Simulation summary

Within PBE, B2 NiAl in Pm-3m (+2% uniaxial strain along [111], other dimensions held) is found to have a density of states within about 0.2 eV of the Fermi level of 0.430 states/eV per atom, a mean Fermi velocity of 7.181 10⁵ m/s, an energy relative to the unstrained cell of 4.365 meV/atom and a uniaxial stress, positive in tension of 5.694 GPa.
Within PBEsol, CdZnSi in P-6m2 (at 12 GPa) is found to have a density of states within about 0.2 eV of the Fermi level of 0.336 states/eV per atom.
Ga2Ge2Te5 in P-3m1 was studied in PBEsol, where its density of states within about 0.2 eV of the Fermi level equals 0.426 states/eV per atom.
ZrTiN2 in P4/mmm (+1.5% uniaxial strain along [001]) was studied in r²SCAN, where its density of states within about 0.2 eV of the Fermi level equals 0.422 states/eV per atom, its mean Fermi velocity equals 7.254 10⁵ m/s, its energy relative to the unstrained cell equals 3.675 meV/atom and its uniaxial stress, positive in tension equals 7.155 GPa.
WAl3N4 in #187 was studied in PBEsol, where its density of states within about 0.2 eV of the Fermi level equals 0.229 states/eV per atom.
Re2Cr in #164 (-1.2% biaxial strain in the (10-10) plane) was studied in PBEsol, where its density of states within about 0.2 eV of the Fermi level equals 1.078 states/eV per atom, its energy relative to the unstrained cell equals 6.948 meV/atom and its mean in-plane stress, positive in tension equals -7.049 GPa.
Within r2SCAN+rVV10, HfNbSe4 in #10 (at 1 GPa) is found to have a density of states within about 0.2 eV of the Fermi level of 0.399 states/eV per atom.
Pd4SiGe in #187 was studied in PBEsol, where its density of states within about 0.2 eV of the Fermi level equals 0.482 states/eV per atom.
Within PBE, Hf3Zr2C4N in #160 is found to have a density of states within about 0.2 eV of the Fermi level of 0.159 states/eV per atom.
ferric oxide in #167 was studied in PBE, where its density of states within about 0.2 eV of the Fermi level equals 0.785 states/eV per atom, its spin polarisation near the Fermi level equals -98.66 % and its largest spin moment on one atom equals 0.864 μB. As measured, it has an ordered moment of 4.9 μB (α, for Fe).
Within revPBE, Si4Ge3 in #12 is found to have a density of states within about 0.2 eV of the Fermi level of 0.333 states/eV per atom.
Rh3Pb2Se2 in #166 was studied in r²SCAN, where its density of states within about 0.2 eV of the Fermi level equals 0.434 states/eV per atom and its melting point equals 1101 K. When it is measured, the melting point is 1121 K (powder, DTA peak in sealed silica ampoule).
NbRuIrCo in #47 was studied in r²SCAN, where its density of states within about 0.2 eV of the Fermi level equals 0.733 states/eV per atom and its mean Fermi velocity equals 4.423 10⁵ m/s.
Within r²SCAN, Ba2PbSnO6 in #123 (+1% biaxial strain in the (001) plane) (remark: doubtful) is found to have a density of states within about 0.2 eV of the Fermi level of 0.031 states/eV per atom.
Within PBE, TaNb2C3 in #38 is found to have a density of states within about 0.2 eV of the Fermi level of 0.825 states/eV per atom.
rock-salt TiC in Fm-3m (at 2 GPa) was studied in LDA, where its density of states within about 0.2 eV of the Fermi level equals 0.146 states/eV per atom.
AuZn2 in I4/mmm (+2.25% uniaxial strain along [110], other dimensions held) was studied in LAK, where its density of states within about 0.2 eV of the Fermi level equals 0.247 states/eV per atom and its mean Fermi velocity equals 12.67 10⁵ m/s.
MoVP2F2 in #187 was studied in LDA+U, where its density of states within about 0.2 eV of the Fermi level equals 0.978 states/eV per atom, its spin polarisation near the Fermi level equals 5.16 % and its largest spin moment on one atom equals 0.107 μB.
KPtS6I in P312 was studied in PBE, where its density of states within about 0.2 eV of the Fermi level equals 0.825 states/eV per atom.
TaWSe4 in #187 (+1.5% biaxial strain in the (0001) plane) was studied in r²SCAN, where its density of states within about 0.2 eV of the Fermi level equals 0.413 states/eV per atom.
A two-dimensional structure of zirconium ditelluride (+1% uniaxial strain along a shortest lattice vector, other dimensions held) was studied in PBEsol, where its density of states within about 0.2 eV of the Fermi level equals 0.294 states/eV per atom, its energy relative to the unstrained cell equals 0.853 meV/atom and its uniaxial stress, positive in tension equals 0.432 N/m.
Within PBEsol, AgCu2Sn in #187 (-1.6% biaxial strain in the (0001) plane) is found to have a density of states within about 0.2 eV of the Fermi level of 0.427 states/eV per atom, a mean Fermi velocity of 9.483 10⁵ m/s, an energy relative to the unstrained cell of 4.733 meV/atom and a mean in-plane stress, positive in tension of -2.549 GPa.
SiTeH2 in #123 was studied in SCAN, where its density of states within about 0.2 eV of the Fermi level equals 0.322 states/eV per atom.
HfSi3C2Ge2 in #6 was studied in r²SCAN, where its density of states within about 0.2 eV of the Fermi level equals 0.080 states/eV per atom.